{"formula": "ordered NaMgSb0.5As0.5", "sg": "No. 51", "xc": "RPBE", "calculated largest energy gap near the Fermi level [eV]": 1.162, "calculated ε(lowest unoccupied) − ε(highest occupied) [eV]": 1.162}
{"formula": "ordered Ba0.2Sr0.8O", "sg": "No. 71", "xc": "LDA", "calculated largest energy gap near the Fermi level [eV]": 2.388, "calculated ε(lowest unoccupied) − ε(highest occupied) [eV]": 2.388}
{"formula": "antifluorite Mg2Ge", "sg": "No. 225", "xc": "HSEsol", "calculated largest energy gap near the Fermi level [eV]": 0.490, "calculated ε(lowest unoccupied) − ε(highest occupied) [eV]": 0.490, "expt.": "band gap = 0.55 eV (cubic)"}
{"formula": "byströmite (MgSb2O6)", "xc": "PBEsol", "calculated largest energy gap near the Fermi level [eV]": 1.418, "calculated ε(lowest unoccupied) − ε(highest occupied) [eV]": 1.418, "expt.": "optical gap = 4.05 eV (the middle of three measurements from 3.86 to 4.3 eV, at an unstated temperature)"}
{"formula": "alpha-Ge3N4", "case": "neutral O interstitial defect, calculated in a cell of 28 atoms", "xc": "HSE06@PBE", "calculated largest energy gap near the Fermi level [eV]": 3.731, "calculated ε(lowest unoccupied) − ε(highest occupied) [eV]": 3.731}
{"formula": "α-Ga4GeO8", "sg": "C2/m", "xc": "PBEsol", "calculated largest energy gap near the Fermi level [eV]": 1.927, "calculated ε(lowest unoccupied) − ε(highest occupied) [eV]": 1.927}
{"formula": "CdZn2Se3", "sg": "P3m1", "xc": "HSE06", "calculated largest energy gap near the Fermi level [eV]": 1.764, "calculated ε(lowest unoccupied) − ε(highest occupied) [eV]": 1.764}
{"formula": "Al2PAs", "sg": "P3m1", "case": "N substituting for P (site 1 of 3), 1 in 12", "xc": "AM05", "calculated largest energy gap near the Fermi level [eV]": 0.574, "calculated ε(lowest unoccupied) − ε(highest occupied) [eV]": 0.574}
{"formula": "InSc2N3", "sg": "No. 12", "xc": "HSE06", "calculated largest energy gap near the Fermi level [eV]": 2.063, "calculated ε(lowest unoccupied) − ε(highest occupied) [eV]": 2.063}
{"formula": "Zn5MgS3Te3", "sg": "No. 6", "case": "Li substitutional on Zn (site 2 of 5), on 1 of 10 sublattice sites", "xc": "PBEsol", "calculated largest energy gap near the Fermi level [eV]": 0.712, "calculated ε(lowest unoccupied) − ε(highest occupied) [eV]": 0.000}
{"formula": "ordered Sc0.75Al0.25N", "sg": "No. 47", "case": "(100) biaxial strain ε = +0.75% (a {110} plane of the underlying cubic structure)", "xc": "HSE06", "calculated largest energy gap near the Fermi level [eV]": 1.362, "calculated ε(lowest unoccupied) − ε(highest occupied) [eV]": 1.362}
{"formula": "paratellurite (TeO2)", "case": "neutral missing Te atom, calculated in a cell of 24 atoms", "xc": "HSE06@PBE", "calculated largest energy gap near the Fermi level [eV]": 2.000, "calculated ε(lowest unoccupied) − ε(highest occupied) [eV]": 2.000, "expt.": "undoped TeO2 (α, P41212): optical gap = 3.75 eV"}
{"formula": "GeSe", "case": "atomically thin sheet, at an in-plane biaxial strain of +0.75%", "xc": "HSEsol", "calculated largest energy gap near the Fermi level [eV]": 0.981, "calculated ε(lowest unoccupied) − ε(highest occupied) [eV]": 0.981}
{"formula": "ordered Sn0.125Ge0.875S0.125Se0.875", "sg": "No. 6", "xc": "HSEsol", "calculated largest energy gap near the Fermi level [eV]": 1.073, "calculated ε(lowest unoccupied) − ε(highest occupied) [eV]": 1.073}
{"formula": "ReAg2Cl6", "sg": "R-3", "case": "neutral O interstitial, 36-atom cell", "xc": "rVV10", "remark": "not the ground state", "calculated largest energy gap near the Fermi level [eV]": 0.378, "calculated ε(lowest unoccupied) − ε(highest occupied) [eV]": 0.037}
{"formula": "ScInN2", "sg": "R-3m", "xc": "PBE", "calculated largest energy gap near the Fermi level [eV]": 1.874, "calculated ε(lowest unoccupied) − ε(highest occupied) [eV]": 1.874}
{"formula": "ordered Ga0.5Al0.5P0.5As0.5", "sg": "No. 156", "case": "S substitutional on As, on 1 of 9 sublattice sites", "xc": "LDA", "calculated largest energy gap near the Fermi level [eV]": 1.202, "calculated ε(lowest unoccupied) − ε(highest occupied) [eV]": 0.000}
{"formula": "PbBr2", "sg": "No. 156", "case": "neutral missing Br atom (site 2 of 6), calculated in a cell of 36 atoms", "xc": "LDA", "remark": "doubtful: the moment doesn't fit the electron count, so bands are partly filled on this k-mesh", "calculated largest energy gap near the Fermi level [eV]": 1.765, "calculated ε(lowest unoccupied) − ε(highest occupied) [eV]": 0.000, "expt.": "undoped PbBr2 (Pnma): band gap = 4.23 eV (from exciton spectrum)"}
{"formula": "CaSr3HF7", "sg": "No. 38", "xc": "PBEsol", "calculated largest energy gap near the Fermi level [eV]": 4.826, "calculated ε(lowest unoccupied) − ε(highest occupied) [eV]": 4.826}
{"formula": "TaSbO5", "sg": "C2/m", "case": "neutral Ta-on-Sb antisite, 28-atom cell", "xc": "HSE06@PBE", "calculated largest energy gap near the Fermi level [eV]": 3.892, "calculated ε(lowest unoccupied) − ε(highest occupied) [eV]": 3.892}
{"formula": "CrAl3Cd2S8", "sg": "No. 166", "xc": "r2SCAN+rVV10", "calculated largest energy gap near the Fermi level [eV]": 1.777, "calculated ε(lowest unoccupied) − ε(highest occupied) [eV]": 1.777}
{"formula": "ordered In0.5Ga0.5P", "sg": "No. 156", "case": "neutral missing P atom (next to 3 Ga and 1 In), calculated in a cell of 36 atoms", "xc": "HSE06", "calculated largest energy gap near the Fermi level [eV]": 0.720, "calculated ε(lowest unoccupied) − ε(highest occupied) [eV]": 0.000, "largest on-site spin moment [μ_B]": 0.059, "expt.": "undoped In0.5Ga0.5P (alloy, F-43m): band gap = 1.9 eV (298 K, direct, random alloy (disordered Ga/In))"}
{"formula": "Mn2ZnO4", "sg": "No. 141", "case": "neutral Li interstitial defect, calculated in a cell of 28 atoms", "xc": "r2SCAN0", "remark": "not the ground state; doubtful: the step to a band edge, which was taken from another method's bands, may not hold here", "calculated largest energy gap near the Fermi level [eV]": 1.614, "calculated ε(lowest unoccupied) − ε(highest occupied) [eV]": 0.000, "expt.": "Mn2ZnO4 (spinel, I41/amd): band gap = 1.7 eV (p-type)"}
{"formula": "Ge3Si3N8", "sg": "Imm2", "xc": "HSEsol", "calculated largest energy gap near the Fermi level [eV]": 3.250, "calculated ε(lowest unoccupied) − ε(highest occupied) [eV]": 3.250}
{"formula": "alpha-GeTe", "sg": "R3m", "case": "neutral Ge-on-Te antisite, under +1% of biaxial strain in the (0001) plane, 32-atom cell", "xc": "PBE", "calculated largest energy gap near the Fermi level [eV]": 0.251, "calculated ε(lowest unoccupied) − ε(highest occupied) [eV]": 0.000, "expt.": "undoped GeTe (R3m): optical gap = 0.8 eV (crystalline, approximate absorption edge, probably Burstein-shifted above the true gap)"}
{"formula": "ScAlSe3", "sg": "P3m1", "case": "Pb substituting for Al, 1 in 7", "xc": "PBEsol", "calculated largest energy gap near the Fermi level [eV]": 1.539, "calculated ε(lowest unoccupied) − ε(highest occupied) [eV]": 0.000}
{"formula": "CdMgZn2Se4", "sg": "P-42m", "xc": "LAK", "calculated largest energy gap near the Fermi level [eV]": 2.162, "calculated ε(lowest unoccupied) − ε(highest occupied) [eV]": 2.162}
{"formula": "AlGa2P3", "sg": "No. 156", "xc": "PBE", "calculated largest energy gap near the Fermi level [eV]": 1.597, "calculated ε(lowest unoccupied) − ε(highest occupied) [eV]": 1.597}
{"formula": "HfZrO4", "sg": "I41/a", "case": "neutral Hf vacancy, 24-atom cell", "xc": "PBEsol", "calculated largest energy gap near the Fermi level [eV]": 3.667, "calculated ε(lowest unoccupied) − ε(highest occupied) [eV]": 0.000}
{"formula": "ordered W0.5Mo0.5Se2", "sg": "No. 187", "case": "neutral missing Se atom (next to 3 Mo), calculated in a cell of 24 atoms", "xc": "PBE0@PBE", "calculated largest energy gap near the Fermi level [eV]": 1.369, "calculated ε(lowest unoccupied) − ε(highest occupied) [eV]": 1.369, "expt.": "W0.5Mo0.5Se2 (monolayer, P63/mmc): optical gap = 1.57 eV (monolayer, 300 K, photoluminescence)"}
{"formula": "SnPbSTe", "sg": "No. 160", "case": "As substitutional on Te, on 1 of 7 sublattice sites", "xc": "mBJ", "calculated largest energy gap near the Fermi level [eV]": 0.562, "calculated ε(lowest unoccupied) − ε(highest occupied) [eV]": 0.000}
{"formula": "Cu2SO4", "sg": "No. 70", "case": "neutral missing O atom, calculated in a cell of 28 atoms", "xc": "LDA", "calculated largest energy gap near the Fermi level [eV]": 1.172, "calculated ε(lowest unoccupied) − ε(highest occupied) [eV]": 1.172}